At the DFT (PBEsol) level, monoclinic MoWSi4 (C2/m) (+3% uniaxial strain along [001], other dimensions held) shows an electronic density of states near the Fermi level (within about 0.2 eV) of 0.098 states/eV per atom, a strain energy of 14.93 meV per atom and a σ_uniaxial (tensile > 0) of 11.75 GPa.
According to PBE+rVV10L, orthorhombic Mo3RuSi8 (Cmmm) (on the lattice of RuCo3Si8) has an electronic density of states near the Fermi level (within about 0.4 eV) of 0.554 states/eV per atom.
According to DFT-LDA, B1 LaTe has an average volume per atom of 31.9 Å3/atom. Experiment gives it a volume of 33.11 Å³/atom (diffraction).
At the MACE-MPA-0 (machine-learned potential) level, trigonal ZnMgSSe (P3m1) (remark: without LO-TO splitting) shows a top zone-centre optical mode of 313 cm-1.